Simulation summary

In4Ga3AlAs8 (space group P-4m2) by r2SCAN => theoretical smallest direct gap 0.494 eV
NaInAs (space group C2/m), under biaxial strain of -1% in the (001) plane by HSE06 (remark: doubtful) => theoretical smallest direct gap 0.833 eV
sulfur (space group C2/c) by HSE06+D3 => theoretical smallest direct gap 3.418 eV, hole mass (harmonic mean over directions) 2.240 m_e
cubic BaTiO3 (space group Pm-3m) by LDA => theoretical smallest direct gap 1.813 eV; vs experiment: band gap = 3.41 eV (thermal gap from high-temperature equilibrium conductivity (above 600 C), conductivity minimum vs PO2)
Cs2SnF2I4 (space group I4/mmm) by HSE06 => theoretical smallest direct gap 2.371 eV
BaCdAg2Te2F2 (space group P4mm) by mTASK => theoretical smallest direct gap 0.374 eV
AlBN2 (space group Pmm2), pressurized to 6 GPa by revTPSS => theoretical smallest direct gap 3.010 eV
C6H18B3Cl6N3Ge3 (space group R3c) by DD-RSH-CAM => theoretical smallest direct gap 8.287 eV
copper(I) selenide (space group Pn-3m) by LDA => theoretical smallest direct gap 1.556 eV; vs experiment: Cu2Se (fluorite, Fm-3m): band gap = 1.2 eV (300 K, direct, uncertain)
Ag2GeS3 (space group Cmc21), +0.8% biaxial strain in the (100) plane by GW (G0W0 from r²SCAN) => theoretical smallest direct gap 1.782 eV; vs experiment: unstrained Ag2GeS3 (Cmc21): smallest direct gap = 2.13 eV (powder, UV-vis diffuse reflectance)
Ga4NP2As (space group Pmm2), keeping the Al4NP2As lattice by r²SCAN0 => theoretical smallest direct gap 1.996 eV
Au2SiSe3 (space group Cc) by PBEsol => theoretical smallest direct gap 1.143 eV
C6H4BClF3PO2 (space group C2/c) by r²SCAN+D3(BJ) => theoretical smallest direct gap 3.468 eV
C10H7Cl2NO3S (space group P-1) by HSE06+D3 => theoretical smallest direct gap 3.904 eV
C18H12N2Se2 (space group P-1) by HSE06+D3(BJ) (remark: doubtful: it relaxed to a cell whose proportions differ from the given one's by over 8%) => theoretical smallest direct gap 0.976 eV
GaAlPAs (space group Pmm2), (100) plane strained biaxially by +2.25%, remaining dimensions unchanged by GW (G0W0 from r²SCAN) => theoretical smallest direct gap 2.184 eV